First-principles data

According to r2SCAN, SrAlSbTe₄ (P2₁) has a calculated density of 5.01 g/cm³, an E_compound − E_competing phases of 118 meV atom⁻¹ and a cohesive energy of the solid of 3.16 eV atom⁻¹.
According to r2SCAN, EuMoO₃N (Cc) has a largest atomic magnetic moment of 6.05 μB, a magnetic polarization J of 0.89 T and a FM stabilisation energy against the most favourable competing order of 3 meV per magnetic atom.
According to HSE06, Ba₂PtO₂ (I4/m) (no spin) has a formation energy of -1.52 eV atom⁻¹.
At the r2SCAN+rVV10 level, NaLiTeO₄ (P2/m) shows an atomic volume of 12.4 Å3/atom.
According to PBE, Li6VCl8 (Fm-3m) has a net magnetization of 0.00 μ_B/atom.
At the PBE level, Y₃BeB₅ (P6̄2m) shows a calculated density of 4.77 g/cm³, an E_compound − E_competing phases of 53 meV atom⁻¹, a cohesive energy of the solid of 5.73 eV atom⁻¹ and a Fermi-level density of states of 0.46 per eV per atom.
At the PBE level, NaLaAu₂Si₂ (P3̄m1) shows a net magnetization of 0.00 μ_B/atom.
According to PET-MAD, harmonic (on a structure that the potential relaxed and DFT didn't), K2LiSb (Cmcm) has a lowest Γ-point optical phonon frequency from a machine-learned potential (negative if imaginary) of 57 cm-1, an ω_max(Γ) (MLIP, no LO-TO splitting) of 457 cm-1, a lowest vibrational wavenumber among modes that double the unit cell (machine-learned force field, negative when imaginary) of 24 cm-1, a largest imaginary phonon frequency from a machine-learning potential (given as negative, 0 if none) of 0 cm-1, a phonon ω_max (MLIP) of 462 cm-1 and a MLIP-predicted mean phonon wavenumber of 133 cm-1.
At the r2SCAN+rVV10 level, La2CuCrO6 (R-3) shows a calculated density of 7.00 g/cm³ and a cohesive energy of the solid of 6.12 eV atom⁻¹.
According to rev-vdW-DF2, tribarium dinitride (R3̄m) has a calculated density of 5.09 g/cm³ and a Fermi-level density of states of 0.588 per eV per atom. Measurements on Ba3N2 (phase not stated) find a density of 4.783 g/cm³ (298 K).
According to vdW-DF-cx, Ag₂BaSnS₄ (I222) has an atomic volume of 24.4 Å3/atom. As measured, it has a volume of 24.78 Å³/atom (diffraction).
According to optB86b-vdW, HoYO3 (R32) has a formation energy of -3.75 eV atom⁻¹.
At the r2SCAN level, the (10-11) surface of sudburyite (PdSb) (P63/mmc) shows a work function of 4.62 eV.
According to PBE, RbFeTe₂ (I4/mcm) has a largest atomic magnetic moment of 3.16 μB, a magnetic polarization J of 0.00 T and a FM stabilisation energy against the most favourable competing order of -282.1 meV per magnetic atom.
At the r2SCAN+rVV10 level, LiAgTe (I4/mmm) shows a formation energy of -0.41 eV atom⁻¹.
According to r2SCAN+U+rVV10, NaMnF₄ (I4̄2m) has an atomic volume of 12.0 Å3/atom. Measurements on NaMnF4 (P21/c) find a volume of 12.81 Å³/atom (diffraction).
At the r2SCAN level, Li₃In₂ (R3̄m) shows a net magnetization of 0.00 μ_B/atom.
According to r2SCAN, sodium manganate(VII) (I4₁/a) has a formation energy of -1.47 eV atom⁻¹.
According to r2SCAN+rVV10, NaCrAs (P4/nmm) has a largest atomic magnetic moment of 3.08 μB, a magnetic polarization J of 0.00 T, an absolute spin polarisation at the Fermi level of 0.0 % and a FM stabilisation energy against the most favourable competing order of -148 meV per magnetic atom.
According to r2SCAN+rVV10, BaCu2O4 (Cmmm) has an atomic volume of 15.3 Å3/atom.
At the PBEsol+DMFT at 600 K level, ZnMnGa₄Se₈ (P4̄) shows a share of the density of states projected onto magnetic ions at the poorer edge of that gap of 0.0 %.
At the PBE level, ZrTiBi (I4/mmm) shows a modulus of rigidity of 32 GPa and an elastic modulus of 86 GPa.
According to HSE06, δ-tripotassium hexafluoroaluminate has a theoretical minimum vertical gap between the valence and conduction bands of 8.55 eV, a calculated density of 2.68 g/cm³ and an E_compound − E_competing phases of 16 meV atom⁻¹.
At the r2SCAN level, Yb₂CCl₂ (P3̄m1) shows a calculated density of 6.59 g/cm³, an E_compound − E_competing phases of 234 meV atom⁻¹, a cohesive energy of the solid of 4.35 eV atom⁻¹ and a Fermi-level density of states of 0.92 per eV per atom.
According to r2SCAN, Ni₃Te₄ (C2/m) has a theoretical E_gap of 0.00 eV.
At the PBE level, uranium(IV) oxysulfide (P4/nmm) shows a net magnetization of 0.66 μ_B/atom.
According to r2SCAN, MoFeNi₆ (P6̄m2) has an atomic volume of 11.2 Å3/atom.
According to PBE, distrontium copper trioxide (Immm) has a net magnetization of 0.00 μ_B/atom.
At the HSE06 level, Li₂Ga₂O(BO₃)₂ (P2₁/m) shows a theoretical E_gap of 5.89 eV.
According to DD-r2SCANH with spin-orbit coupling, kyawthuite (bismuth antimonate) has a theoretical E_gap of 4.94 eV.
According to HSE06, SbBO3 (R3c) has a theoretical E_gap of 4.70 eV.
At the PBE level, CsGaSe₂ (C2/c) shows a calculated density of 4.07 g/cm³, an E_compound − E_competing phases of -61 meV atom⁻¹ and a cohesive energy of the solid of 3.14 eV atom⁻¹.